According to PET-MAD-S 1.6 (machine-learned potential), HfMoPt8 (space group P-1) has a VRH shear modulus G of 88.12 GPa and a Young's modulus E in the Hill approximation of 232.2 GPa.
According to PET-MAD-S 1.6 (machine-learned potential), Pb3C2Ge (space group P3m1) has a VRH shear modulus G of 27.14 GPa, a Young's modulus E in the Hill approximation of 70.61 GPa, a C11 of 96.90 GPa, a C12 of 37.40 GPa, a C13 of 39.51 GPa and a C33 of 105.0 GPa.
In the lab, Ag (Fm-3m) shows a shear modulus of 28 GPa (fcc), a Young's modulus of 83 GPa (polycrystal, annealed, commercial purity), a C11 of 124 GPa (single crystal, 300 K), a C12 of 93.7 GPa (single crystal, 298 K), a C44 of 46.12 GPa (300 K, adiabatic) and a Poisson's ratio of 0.38 (fcc). According to CHGNet 0.3.0 (machine-learned potential), silver has a VRH shear modulus G of 16.84 GPa, a Young's modulus E in the Hill approximation of 46.96 GPa, a C11 of 87.56 GPa, a C12 of 66.97 GPa, a C44 of 23.42 GPa and a ν_VRH of 0.394.
According to SevenNet-l3i5 (machine-learned potential), Ca3SbN (space group Pm-3m) has a VRH shear modulus G of 36.87 GPa, a Young's modulus E in the Hill approximation of 89.71 GPa, a C11 of 100.3 GPa, a C12 of 28.96 GPa and a C44 of 37.68 GPa.